[TASK] ZnPd3 intermetallic [P63/mmc]: density of states within about 0.2 eV of the Fermi level = 0.894 states/eV per atom
[r²SCAN] strontium palladium arsenide Sr2Pd4As3 [I-4m2], -0.5% (001) biaxial strain: strain normal to the (001) plane = 0.494 %
[MACE-MPA-0 (machine-learned potential)] LuNbCo4 intermetallic [F-43m]: shear modulus (Hill average) = 41.19 GPa, Young's modulus (Hill average) = 112.3 GPa, elastic constant C11 = 177.8 GPa, elastic constant C12 = 116.0 GPa, elastic constant C44 = 49.96 GPa, Poisson's ratio (Hill average) = 0.363
[PBEsol+DMFT] Ti2NbSiGe5 [C2]: theoretical band gap = 0.0 eV
[PET-OMat-S (machine-learned potential)] Fe3CoPdIr intermetallic [P3m1]: lowest optical phonon at the zone centre (negative if imaginary) = 100.4 cm⁻¹
[LDA] TiMoCN [R3m], external pressure of 9 GPa: density of states within about 0.2 eV of the Fermi level = 0.380 states/eV per atom, mean Fermi velocity = 5.510 10⁵ m/s
[TASK] calcium lead telluride CaPb2Te3 [Immm], uniaxial [010] strain of +0.5%: theoretical band gap = 2.1 eV
[HSE06] palladium silver selenide Pd5Ag2Se [I4mm]: theoretical band gap = 0.0 eV
[GGA-PBEsol] Mn3Zn11 intermetallic [Immm], (001) plane strained biaxially by -3%, remaining dimensions unchanged: density of states within about 0.4 eV of the Fermi level = 0.508 states/eV per atom, spin polarisation near the Fermi level = -22.70 %, largest spin moment on one atom = 3.066 μB, energy relative to the unstrained cell = 19.53 meV/atom, mean in-plane stress, positive in tension = -8.195 GPa
[MACE-MPA-0 (machine-learned potential)] Ca2Au2AsSb [P3m1]: volume = 24 Å³/atom
[GGA-PBEsol] CdAl4Sb4Se [R3m]: energy of formation = -0.2 eV/atom
[LDA] titanium platinum nickel silicide Ti2PtNiSi2 [R3m]: mean electron mass = 2.85 m_e
[HSE06] Ba2OTe [P4/nmm]: theoretical band gap = 2.7 eV; vs measured: optical gap 3.0 eV (approximate value)
[MS1] V6CrGe [Pm-3], +2.4% uniaxial strain along [001], other dimensions held: density of states within about 0.2 eV of the Fermi level = 0.846 states/eV per atom
[MACE-MPA-0 (machine-learned potential)] cesium sodium chromium fluoride Cs2NaCrF6 [Fm-3m]: volume = 18 Å³/atom; vs measured: Cs2NaCrF6 (R-3m): volume 16.88 Å³/atom (diffraction)
[HSE06] Na3AsS4 [Pmn21]: theoretical band gap = 3.5 eV
[HSE06] titanium zirconium tantalum selenide TiZrTaSe6 [P3m1], -1.5% (0001) biaxial strain: theoretical band gap = 0.0 eV
[SevenNet-0 (machine-learned potential)] Pb3Ge2Sn [I-4m2]: volume = 36 Å³/atom
[r²SCAN] Ba2IrPdIn4 [Amm2] (remark: doubtful): lattice constant c = 11.70 Å
[r²SCAN] barium bismuth oxide BaBiO3 [Pm-3m], external pressure of 16 GPa: reflectance at 589 nm = 5.631 %, refractive index at 589 nm = 0.642, extinction coefficient at 589 nm = 0.159, refractive index at 193 nm = 2.278, extinction coefficient at 193 nm = 0.719
[rVV10] C7H11NO4 [P21], at 2 GPa (remark: without LO-TO splitting): top optical phonon = 3451 cm-1
[r2SCAN+D3(BJ)] lutetium boride LuB12 [Fm-3m]: theoretical band gap = 0.0 eV; vs measured: band gap 0 eV (a metal, no gap)
[WC] magnesium beryllium cadmium telluride MgBeCd2Te4 [P3m1]: theoretical smallest direct gap = 1.194 eV
[r2SCAN+rVV10] ordered Hf0.5Zr0.5Fe2 [F-43m], uniaxial [001] strain of +1%: density of states within about 0.2 eV of the Fermi level = 0.531 states/eV per atom, spin polarisation near the Fermi level = 3.50 %, largest spin moment on one atom = 2.464 μB, orbital moment of the most magnetic element = 0.047 μB, energy relative to the unstrained cell = 0.909 meV/atom, uniaxial stress, positive in tension = 2.004 GPa